crystal; space group; case; method; remark; ionization potential [eV]; experimental value
WMo3S8; P-6m2; (0001) surface, ending in S over W, from the bulk band edges; HSE06 hybrid DFT; -; 5.60; -
LaF3; P63cm; (11-20) surface, ending in half a plane of F over F, from the bulk band edges; r2SCAN meta-GGA; -; 8.94; LaF3 (P-3c1): ionisation energy 11.7 eV (film, ultraviolet photoemission threshold)
antifluorite magnesium germanide(111) surface; -; top layer Mg, then Ge, from the bulk band edges; r2SCAN meta-GGA; -; 3.22; -
NaNd₂IrO₆(001) surface; P2₁/c; top layer 0.5 O (out of 2 O), then NdO, NdO, 2 O, NaIr, 2 O, NdO, NdO, 2 O and NaIr, from the bulk band edges; HSE06 hybrid DFT; 4f levels left out; 5.70; -
tetragonal β-bismuth oxide(100) surface; -; top layer O, then Bi and O, from the bulk band edges; HSE06 hybrid DFT; -; 6.22; -
rhodium(III) oxide(100) surface; Pbcn; top layer O, then Rh, from the bulk band edges; r2SCAN meta-GGA; -; 4.99; -
half-Heusler YNiBi; F-43m; (100) surface, ending in YBi over Ni, from the bulk band edges; r2SCAN meta-GGA; -; 3.33; -
MgZnS₂(110) surface; Pna2₁; top layer ZnS, then ZnS, from the bulk band edges; r2SCAN meta-GGA; -; 6.82; -
α-cesium chloride(321) surface; Pm3̄m; top layer CsCl, then CsCl, from the bulk band edges; r2SCAN+rVV10; -; 6.08; CsCl (Pm-3m): ionisation energy 7.71 eV (photoelectric threshold)
RbHgSbSe₃(010) surface; P2₁/c; top layer a half-occupied layer of Sb, then 2 Se, from the bulk band edges; r2SCAN+rVV10; -; 5.62; -
orthorhombic lanthanum scandate(010) surface; Pnma; top layer a half-occupied layer of LaO, then O, from the bulk band edges; r2SCAN meta-GGA; -; 4.57; -
LaBi₂O₄I(001) surface; P4/mmm; top layer a half-occupied layer of I, then Bi, from the bulk band edges; r2SCAN meta-GGA; -; 6.91; -
rock salt lead polonide(110) surface; -; top layer PbPo, then PbPo, from the bulk band edges; HSE06 hybrid DFT; -; 4.63; -
BaSrCu₂O₄(100) surface; Amm2; top layer SrCuO₂, then BaCuO₂, from the bulk band edges; r2SCAN meta-GGA; -; 4.10; -
Ca₂O(SO₄); C2/m; (201̄) surface, top layer 2 O, then S, from the bulk band edges; r2SCAN meta-GGA; -; 4.82; -
LuAG garnet(110) surface; -; top layer a half-occupied layer of Al, then O, from the bulk band edges; r2SCAN meta-GGA; -; 7.29; -
LaCuO2; P63/mmc; (10-12) surface, ending in half a plane of O over half a plane of O and CuO, from the bulk band edges; HSE06 hybrid DFT; -; 5.44; -
BaCo(SeO₃)₂(101) surface; Pnma; top layer Co, then O, 2 O and Se, from the bulk band edges; r2SCAN+U; -; 6.28; -
MnSn(BO₃)₂(011̄2) surface; R3̄; top layer a half-occupied layer of O, then a half-occupied layer of B₂O₂, a half-occupied layer of O and MnSn, from the bulk band edges; HSE06 hybrid DFT; -; 7.81; -
In7AlSb8; F-43m; (110) surface, ending in In3AlSb4 over In4Sb4, from the bulk band edges; r2SCAN+rVV10; -; 4.77; -
ilmenite-type manganese metastannate(101̄4) surface; R3̄; top layer O, then 2 O, from the bulk band edges; HSE06 hybrid DFT; -; 6.89; -
Rb2PtS2; Immm; (011) surface, ending in Rb over S, from the bulk band edges; r2SCAN+rVV10; -; 2.74; -
AgCuIn2Te2Se2; C2; (11-1) surface, ending in Ag over Te, from the bulk band edges; r2SCAN+rVV10; -; 5.04; -
columbite-type magnesium metavanadate(100) surface; -; top layer O, then V, from the bulk band edges; HSE06 hybrid DFT; -; 8.83; -